r2SCAN meta-GGA predicts that a 2D sheet of Sn₂SSe (#26) (4-layer slab) (remark: doubtful) has an electron affinity (EA) of 3.79 eV.
WC predicts that Fe₂PtNi (#47) has a DOS within ~0.2 eV of EF of 0.625 states/eV per atom, an average Fermi velocity of 4.113 10⁵ m/s, an electron spin polarization in an energy window around EF of -36.81 % and a maximum spin magnetic moment on a single atom of 2.676 μ_B.
r2SCAN meta-GGA gives a neutral O vacancy (V_O) (next to 1 Ti) in tetragonal perovskite BaTiO₃ (30 atoms per supercell) a maximum spin magnetic moment on a single atom of 0.192 μ_B.
optB88-vdW gives Ge₂Sc₂Te₅ (#164) a computed widest DOS gap near the Fermi level EF of 0.734 eV and a computed energy gap between occupied and unoccupied states of 0.734 eV.
r²SCAN+rVV10 predicts that a neutral Ga vacancy (V_Ga) (site 2 of 2) in YGa₄AlN₆ (#8) (36 atoms per supercell) has a total magnetization of the cell of 3 μ_B and a maximum spin magnetic moment on a single atom of 0.574 μ_B.
PET-MAD-S 1.6 (machine-learned potential) gives a (110) slab of HfZrN₂ (#123) (slab thickness = 6.8 Å) a γ_surf of 1.44 J/m^2.
DFT (PBEsol) gives P substituting for S (P_S) (site 1 of 3) in Cd₄ZnS₃Se₂ (#8) (sublattice concentration 1/9) a substitution energy E_sub of 2.26 eV.
DFT-LDA gives a neutral N vacancy (V_N) (site 2 of 8) in GaAl₇N₈ (#8) (32-atom host supercell, chemical potentials taken from the elemental phases) a formation energy E_f of 4.94 eV.
DFT (PBE) gives a neutral O vacancy (V_O) (4-fold site) in hexagonal La₂O₃ (supercell size: 30 atoms, chemical potential limit: La-rich) (remark: doubtful: it includes the strain energy of another functional's geometry) a formation energy E_f of 0.82 eV.
PBE+U gives WO3 (Cmcm) an average volume per atom of 14.4 Å^3/atom. Experiment gives WO3 (P21/c) a volume of 13.24 Å³/atom (diffraction).
HSE06@PBE gives Li₁₆Nb₂P₈O (#148) a computed band gap of 2.50 eV.
DFT (PBEsol) gives neutral antisite P on the As sublattice (P_As) in NbAsP (#12) (36-atom host supercell, chemical potentials taken from the elemental phases) a formation energy E_f of -0.27 eV.
r²SCAN+SOC gives Ti₂Ga (#194) a DOS within ~0.4 eV of EF of 0.973 states/eV per atom.
r2SCAN meta-GGA gives a neutral B vacancy (V_B) (site 3 of 3) in GaB₅As₆ (#25) (24-atom host supercell, chemical potentials taken from the elemental phases) a formation energy E_f of 2.33 eV.
DFT (PBEsol) gives a (010) slab of GaAlN₂ (#8) (slab thickness = 6.3 Å) an electron affinity (EA) of 3.62 eV.
r2SCAN meta-GGA predicts that MnWO₄ (#13) has a maximum spin magnetic moment on a single atom of 4.424 μ_B. In the lab, MnWO4 (P2/c) shows an ordered moment of 4.42 μB (for Mn).
DFT-LDA predicts that a (0001) slab of alpha-Ga₂O₃ (slab thickness = 6.7 Å) has an IP of 7.51 eV.
DFT (PBE) gives the (110) surface of Ti2MoAl (Fm-3m) (8.9 Å film) (remark: doubtful: it includes the strain energy of another functional's geometry) a γ_surf of 2.04 J/m^2.
DFT (PBE) predicts that a (110) slab of YSc₃InN₅ (#107) (slab thickness = 6.9 Å) has an IP of 3.53 eV.
DFT (PBEsol) gives a (100) slab of YInN₂ (#129) (slab thickness = 8.6 Å) an E_vac − EF of 3.64 eV.
SevenNet-l3i5 (machine-learned potential) predicts that TiVNb2O8 (C222) has an average volume per atom of 12.9 Å^3/atom.
SevenNet-0 (machine-learned potential) predicts that a (100) slab of V₂SeS (#59) (slab thickness = 8.0 Å) has a γ_surf of 0.83 J/m^2.
DFT (PBE) predicts that neutral interstitial F (Fᵢ) in In₂AlN₃ (#156) (36-atom host supercell, chemical potentials taken from the elemental phases) has a formation energy E_f of -1.39 eV.
PET-OMat-S+D3(BJ) (machine-learned potential) predicts that a 2D sheet of In₂SeS (#160) (1 layer thick) has a cleaving energy of 0.30 J/m^2.